formula	symmetry	case	theory	remark	result	observed
costibite CoSbS	Pmn21	-2% biaxial strain in the (100) plane	optB88-vdW	doubtful	DOS near E_F (about ±0.2 eV) 0.124 states/eV per atom	-
Ga2Ni2YC	I4/mmm, no. 139	-	PBEsol	-	DOS near E_F (about ±0.2 eV) 0.465 states/eV per atom	-
ordered SnS1.75Se0.25	Cm, no. 8	uniaxial ε_[001] = +2%, ε_⊥ = 0	PBE+D3(BJ)	-	average nearest-neighbour interatomic distance 2.599 Å; shortest center-to-vertex distance in the Se coordination polyhedron 2.697 Å; longest Se–X distance (X = first-shell neighbor) 2.725 Å	-
CdSe	Fm-3m, no. 225	uniaxial ε_[111] = +3.6%, ε_⊥ = 0	LDA (VWN)	doubtful	DOS near E_F (about ±0.2 eV) 0.250 states/eV per atom	-
InSbSeTe2	-	sheet	PBE	-	mean in-plane stiffness (2D Young's modulus) 39.15 N/m	-
spinel Al2CdSe4	-	-	MACE-MPA-0+D3(BJ) (machine-learned potential)	-	mean atomic volume 22.5 Å³ per atom	Al2CdSe4 (I-4): volume = 25.20 Å³/atom (diffraction)
AlMgNaS3	C2/c, no. 15	-	PBEsol	doubtful	directionally averaged hole effective mass (harmonic mean) 0.842 m₀	-
rock-salt CaS	-	at p = 0.5 GPa	PBE	-	unit-cell edge length a 5.695 Å; volumetric mass density 2.594 g/cc; average nearest-neighbour interatomic distance 2.848 Å	CaS (Fm-3m) at ambient pressure: a = 5.69 Å (powder, X-ray diffraction); CaS (cubic, Fm-3m) at ambient pressure: density = 2.6 g/cm³
ordered CsSn0.5Ge0.5Br3	P4/m, no. 83	-	WC	-	calculated electronic band gap 0.36 eV	CsSn0.5Ge0.5Br3 (alloy, Pm-3m): band gap = 1.9 eV (diffuse reflectance)
zinc-blende LiF	F-43m	-	r2SCAN	-	ΔE_f -3.18 eV atom⁻¹	LiF (cubic, Fm-3m): formation enthalpy = -612.1 kJ/mol, or -3.172 eV/atom (298 K)
alpha-CsCl	Pm-3m	+1% biaxial strain in the (001) plane	PBE	-	average ε_∞ 2.712	unstrained CsCl (Pm-3m): electronic permittivity = 2.6 (table mostly at 300 K)
ordered Cd0.2Zn0.8S0.8Se0.2	R3m, no. 160	-	PBEsol	-	ΔE_f -0.72 eV atom⁻¹	-